DFT results

compound  symmetry  case  experiment  method  calculated lowest direct band-gap energy E_dir [eV]
Sn5ZnO6  Pmm2  -  -  PBE+D3(BJ)  1.442
3R-MoTe2  -  nanosheet, layer count 1  bulk MoTe2 (P63/mmc): smallest direct gap = 1.06 eV (spectroscopic ellipsometry)  PBE+D2  1.110
cubic BP(110) surface  -  t_film = 6.4 Å  BP (F-43m): smallest direct gap = 4.25 eV (film, photo- and electroreflectance)  HSE06@PBE  2.337
rhombohedral AlGaO3(10-11) surface  No. 148  t_film = 4.0 Å  AlGaO3 (alloy, R-3c): band gap = 6.45 eV (film, XPS energy-loss onset)  HSE06@PBE  4.382
alpha-GeSe  No. 62  nanosheet, 2 ML  GeSe (Pnma): smallest direct gap = 1.52 eV (nanostructure, 4 layers, diffuse reflectance)  rev-vdW-DF2  1.044
GaAlN2  R3m  (11-20) surface, 4.7 Å film  -  HSE06@PBE  2.545
tetragonal ZrGeO4(001) surface  No. 88  t_film = 10.5 Å  -  DFT-PBE  3.950
hexagonal antiperovskite Ba3NSb  P63/mmc  (11-20) surface, 15.2 Å film  -  DFT-HSE06  0.598
GeO2  -  (001)-oriented film, thickness ≈ 9 Å, S substituted for the outermost O  -  optB88-vdW  1.456
rhombohedral InScO3  No. 148  -  -  SCAN  3.976
trigonal AlGa2As3(11-20) surface  No. 156  t_film = 8.1 Å  -  DFT-PBE  1.335
orthorhombic Si3GeSn2(100) surface  No. 44  4.1 Å film with H-terminated surfaces  -  HSE06@PBE  2.112
rhombohedral PdPtK4(11-20) surface  No. 166  t_film = 8.0 Å  -  HSE06@PBE  1.084
RbBr  -  (001)-oriented film, thickness ≈ 10 Å, K substituted for the outermost Rb  -  DFT-HSE06  5.430
rhombohedral ordered InSe0.5S0.5  No. 160  nanosheet, 4 ML  -  SCAN  1.066
B1 AlN(001) surface  -  t_film = 6.1 Å  AlN (F-43m): smallest direct gap = 5.93 eV (film, spectroscopic ellipsometry)  PBE0@PBE  5.029
anatase HfO2(110) surface  No. 141  t_film = 5.7 Å  bulk HfO2 (monoclinic, P21/c): smallest direct gap = 5.61 eV (powder, 300 K, diffuse reflectance)  HSE06@PBE  5.420
orthorhombic ordered Mg0.5Zn0.5O(100) surface  No. 31  t_film = 9.9 Å  Mg0.5Zn0.5O (alloy, P63mc): band gap = 4.5 eV (film)  PBE0@PBE  4.577
antifluorite Na2Te(111) surface  -  t_film = 8.4 Å  -  HSE06@PBE  2.916
cubic RuTiTe(110) surface  No. 216  t_film = 8.6 Å  -  DFT-PBEsol  0.260
trigonal Al5GaN6(10-10) surface  No. 157  t_film = 14.1 Å  -  DFT (LDA)  2.957
HfSSe  P3m1  sheet, 2 layers  -  DFT (LDA)  1.379
vacancy-ordered double perovskite SnCs2Cl6  No. 225  -  band gap = 3.9 eV (vacancy-ordered double perovskite)  HSE06@PBE  3.954
trigonal Pt2SnS6  No. 162  nanosheet, layer count 1  -  HSE06@PBE  2.916